When HfVSb (I4/mmm) ((110) in-plane biaxial strain of +1%) is calculated with PBEsol, the average volume per atom is 19 Å^3/atom.
We ran WC on Ga2Al2NP3 (Cm) and found that its reciprocal of the direction-averaged inverse hole effective mass is 0.263 m_0.
We ran r2SCAN on ZrNi3Ge2Si2 (Pm) (applied [010]–[100] shear of +1.8%) and found that its nearest-neighbor distance averaged over all atoms is 2.355 Å, its minimum first-shell coordination distance d_min of Ni is 2.222 Å and its longest Ni–neighbour distance in the first coordination sphere is 2.950 Å.
We ran HSEsol on wurtzite-derived orthorhombic zinc tin nitride (Pna21) and found that its calculated bandgap energy is 1.4 eV.
We ran MACE-MPA-0 (machine-learned potential) on orthorhombic MnCoSi (Pnma) (-1% uniaxial strain along [010]) and found that its energy relative to the unstrained structure is 0.404 meV atom⁻¹ and its axial stress under uniaxial loading (tensile positive) is -1.064 GPa.
As measured, Rb (Im-3m) has a volume of 88.23 Å³/atom (77 K, diffraction). When Rb (I41/amd) is calculated with PBEsol, the average volume per atom is 90 Å^3/atom.
We ran r2SCAN on In5AlAs4Sb2 (P3m1) and found that its bulk modulus K is 54 GPa.
When Ba2NiAg3Si2 (P3m1) (at 6 GPa) is calculated with HSEsol+SOC, the average volume per atom is 21 Å^3/atom.